First-principles data

BrHIn(001) slab [C2/m], t_film = 13.4 Å by DFT-HSE06 -> calculated electronic band gap 2.9 eV
CsKPdH2 [I4mm], (110) surface, 12.0 Å film by HSEsol -> calculated electronic band gap 1.9 eV
MgPd4Sn2 [R-3m] by HISS -> calculated electronic band gap 0.0 eV
Fe5O8, slab model of the (110) surface, approximately 10 Å thick, with Se on the outermost O sites by DFT-HSE06 (remark: doubtful) -> calculated electronic band gap 0.4 eV
Cu2LaSb2Sr [P-3m1] by DFT-HSE06 -> calculated electronic band gap 0.0 eV
Sc4AgZn [P4/mmm], (110) surface, 4.6 Å film by DFT-HSE06 -> calculated electronic band gap 0.0 eV
Ag5Cu4(010) slab [Fmmm], t_film = 8.1 Å by DFT-HSE06 -> calculated electronic band gap 0.0 eV
SrLa2S2F4 [I4/mmm], (100) surface, 8.0 Å film by DFT-HSE06 -> calculated electronic band gap 3.5 eV
α-NbPt3(100) slab, t_film = 9.1 Å by DFT-r2SCAN -> calculated electronic band gap 0.0 eV
CdSe [P42/mnm], (001) surface, 8.6 Å film by DFT-HSE06 -> calculated electronic band gap 2.4 eV [measured: bulk CdSe (α, P63mc): band gap 1.74 eV (298 K)]
TiNiCu2 [P21/m], (010) surface, 3.8 Å film by DFT-HSE06 -> calculated electronic band gap 0.0 eV
FMnRaSb(100) slab [P4/nmm], t_film = 4.5 Å by DFT-r2SCAN (remark: not the ground state) -> calculated electronic band gap 0.0 eV
N2STe2Y4(010) slab [C2/m], t_film = 7.9 Å by HSEsol+SOC -> calculated electronic band gap 2.1 eV
CoGaMnTa [F-43m] by AM05 -> calculated electronic band gap 0.0 eV
Cd2Se3Zn [Imm2] by DFT-r2SCAN -> calculated electronic band gap 1.2 eV [measured: Cd2Se3Zn (alloy, P63mc): band gap 1.99 eV (295 K, photoluminescence)]
Ni2PdPt, slab model of the (11-20) surface, ~8 Å thick by DFT-HSE06 -> calculated electronic band gap 0.0 eV